DFT results

We ran SCAN+rVV10 on In$_{2}$Ga$_{3}$As$_{4}$Bi [#119] and found that its computed band gap E$_{g}$ is 0.00 eV.
We ran DFT (PBEsol) on Pt$_{2}$Ag [#164] and found that its ρλ figure of merit for basal-plane transport is 5.284 10⁻¹⁶ Ω m² and its c-axis resistivity scaling figure of merit (ρ$_{0λ}$) is 8.952 10⁻¹⁶ Ω m².
We ran DFT (PBEsol) on CaAgMgSi$_{2}$ [#119] and found that its D(E) averaged from about 0.2 eV below to about 0.2 eV above E$_{F}$ is 0.191 states/eV per atom.
We ran DFT (PBEsol) on TaNbWSi6 [Fmm2] and found that its D(E) averaged from about 0.2 eV below to about 0.2 eV above E$_{F}$ is 0.263 states/eV per atom, its modulus of rigidity (Hill average) is 164.8 GPa, its E$_{Hill}$ is 388.8 GPa, its Voigt-Reuss-Hill Poisson ratio ν$_{VRH}$ is 0.180, its longitudinal sound velocity v$_{l}$ (polycrystalline) is 7.164 km/s and its transverse elastic wave velocity in the polycrystal is 4.477 km/s.
When TiCu$_{2}$Pd [#123] is calculated with hybrid DFT (HSE06) (remark: doubtful: the cell and its end members may not have kept one structure), the enthalpy of mixing ΔH$_{mix}$ from the Pm$\bar{3}$m end members TiPd$_{3}$ and TiCu$_{3}$ is -46.47 meV/atom.
When La$_{2}$RhSe [#166] is calculated with DFT (r2SCAN), the basal-plane ρ$_{e}$-ph at 300 K is 43.95 μΩ cm, the c-axis resistivity due to electron-phonon scattering at 300 K is 38.29 μΩ cm, the total EPC strength λ is 0.427 and the 300 K electron mean free path is 4.969 nm.
When LaIrGe$_{3}$ [#107] is calculated with hybrid DFT (HSE06), the computed band gap E$_{g}$ is 0.00 eV. When it is measured, the band gap is 0 eV (a metal, no gap).
When MgSn$_{3}$Se$_{4}$ [#65] is calculated with hybrid DFT (HSE06), the formation energy is -0.60 eV atom⁻¹.
We ran hybrid DFT (HSE06) on RbAu [#225] and found that its D$_{calc}$ is 5.145 g/cm3, its mean nearest-neighbor separation is 3.572 Å, its cell parameter a is 7.144 Å and its mean distance between the rubidium site and the 6 closest atoms is 3.572 Å. In experiments on RbAu (CsCl type, Pm-3m), the density is 6.78 g/cm³.
We ran DFT (PBEsol) on Mg$_{2}$SiO$_{4}$ [#122] and found that its ΔE (vs. Fd$\bar{3}$m phase) is 5.90 meV/atom.
We ran SG4 on AuCd-type NbPt (-1.6% [001] uniaxial strain) (remark: without LO-TO splitting) and found that its maximum zone-center phonon frequency (no LO-TO splitting) is 228 cm^-1.
When Sn$_{4}$Si$_{3}$C [#156] (under biaxial strain of +0.75% in the (0001) plane) is calculated with DFT (LDA), the D(E) averaged from about 0.2 eV below to about 0.2 eV above E$_{F}$ is 0.143 states/eV per atom.
We ran BEEF-vdW on Pd$_{2}$CuSn$_{2}$ [#164] and found that its cell volume per atom is 19.6 Å3/atom.
When BaS$_{3}$ [#41] (+2.4% [010] uniaxial strain) is calculated with DFT (PBEsol) (remark: doubtful), the mean high-frequency relative permittivity is 5.384 and the mean long-wavelength refractive index is 2.320.
When ScIrCoGa [F-43m] is calculated with WC, the formation energy is -0.64 eV atom⁻¹.
We ran r2SCAN+rVV10 on Sn$_{2}$PtS$_{3}$Se$_{3}$ [#8] (under biaxial strain of -1% in the (001) plane) (remark: without LO-TO splitting) and found that its maximum zone-center phonon frequency (no LO-TO splitting) is 333 cm^-1.
We ran r2SCAN+rVV10 on C2BiSbO6 [R3m] (remark: doubtful: the cell and its end members may not have kept one structure) and found that its enthalpy of mixing ΔH$_{mix}$ from the R$\bar{3}$m end members CBiO$_{3}$ and CSbO$_{3}$ is 0.285 meV/atom.
We ran DFT (r2SCAN) on Ga$_{2}$AlNAs$_{2}$ [#156] (lattice parameters set to In$_{2}$AlNAs$_{2}$ values) and found that its computed band gap E$_{g}$ is 0.00 eV.
When Zr$_{2}$Mo$_{2}$C$_{3}$Si [#44] is calculated with hybrid DFT (HSE06) (remark: doubtful: it includes the strain energy of another functional's geometry), the formation energy is -0.07 eV atom⁻¹.
When W$_{2}$CrS$_{4}$Se$_{2}$ [#156] is calculated with optB88-vdW, the computed band gap E$_{g}$ is 0.64 eV.
When Cd$_{5}$S$_{4}$Te [#160] is calculated with rVV10 (remark: doubtful: it includes the strain energy of another functional's geometry), the formation energy is -0.62 eV atom⁻¹.
We ran SevenNet-l3i5 (machine-learned potential) on Sn$_{7}$C [#25] (+1.5% [001] uniaxial strain) and found that its strain energy E$_{s}$ is 0.516 meV/atom and its uniaxial stress (tension positive) is 0.370 GPa.
When LuTi2Ga4 [I4/mmm] (+2.4% uniaxial strain along [001]) is calculated with PET-OMAD-S (machine-learned potential) (remark: without LO-TO splitting), the maximum zone-center phonon frequency (no LO-TO splitting) is 284 cm^-1.
We ran DFT (r2SCAN) on LiZrSe2 [P-3m1] (+1.5% uniaxial strain along [0001]) and found that its mean strain normal to the load axis is -0.236 %.
When TiPt$_{5}$P [#123] is calculated with HISS, the cell volume per atom is 14.9 Å3/atom.
We ran DFT (r2SCAN) on LiZnPO$_{4}$ [#82] and found that its cell parameter a is 4.716 Å, its unit cell dimension c is 7.408 Å, its D$_{calc}$ is 3.372 g/cm3 and its mean nearest-neighbor separation is 1.664 Å.
We ran DFT (r2SCAN) on chalcopyrite AgInSe$_{2}$ [#122] (under biaxial strain of +1.5% in the (110) plane) (remark: without LO-TO splitting) and found that its maximum zone-center phonon frequency (no LO-TO splitting) is 202 cm^-1. As measured, unstrained AgInSe2 (I-42d) has a highest zone-centre phonon of 219 cm⁻¹ (single crystal, polarised far-infrared reflectivity at room temperature).
We ran DFT (PBEsol) on Zr7Cr [Cmmm] and found that its elastic Debye temperature θ$_{D}$ is 270.0 K.
When GaAl$_{2}$P$_{3}$ [#156] (+3% [0001] uniaxial strain) is calculated with GW (G0W0 from PBE), the computed direct gap E$_{g}$,dir is 2.845 eV.
We ran DFT (PBEsol) on Lu$_{2}$C$_{3}$N$_{6}$ [#155] (under biaxial strain of +0.75% in the (10$\bar{1}$0) plane) and found that its total (electronic + ionic) dielectric constant is 9.0.
When Sc$_{2}$Cu$_{3}$In$_{2}$ [#166] is calculated with HSE12s, the D(E) averaged from about 0.2 eV below to about 0.2 eV above E$_{F}$ is 0.481 states/eV per atom.
We ran DFT (r2SCAN) on Ti$_{3}$WPd$_{2}$ [#65] (under 4.5 GPa pressure) (remark: without LO-TO splitting) and found that its maximum zone-center phonon frequency (no LO-TO splitting) is 271 cm^-1.